DFT results

MACE-MPA-0+D3(BJ) (machine-learned potential) gives Zr₃HfO₈ (C222) (remark: without LO-TO splitting) a top optical phonon of 705 cm-1.
SevenNet-l3i5 (machine-learned potential) predicts that GeGaSbS4 (I-4m2) (remark: without LO-TO splitting) has a top optical phonon of 290 cm-1.
GFN1-xTB (tight binding) predicts that zincblende SiGe ((001) in-plane biaxial strain of -1.5%) (remark: without LO-TO splitting) has a top optical phonon of 343 cm-1. In the lab, Si0.5Ge0.5 (diamond-type random alloy, Fd-3m) shows a highest zone-centre phonon of 490 cm⁻¹ (film, 300 K, Raman scattering).
DFT (LDA) predicts that BHfN₂Cl (I4̄m2) (remark: without LO-TO splitting) has a top optical phonon of 1682 cm-1.
WC gives RbLaS2 (R-3m) (remark: without LO-TO splitting) a top optical phonon of 242 cm-1.
DFT (PBE) predicts that a sheet of In₂ZnS₄ (in-plane strain: -2.4%, biaxial) (remark: without LO-TO splitting) has a top optical phonon of 372 cm-1.
PET-OMat-S (machine-learned potential) gives Cu2NiSn (Amm2) (remark: without LO-TO splitting) a top optical phonon of 230 cm-1.
MACE-MPA-0 (machine-learned potential) gives Al₂NP (R3m) ((0001) in-plane biaxial strain of -1.5%) (remark: without LO-TO splitting) a top optical phonon of 633 cm-1.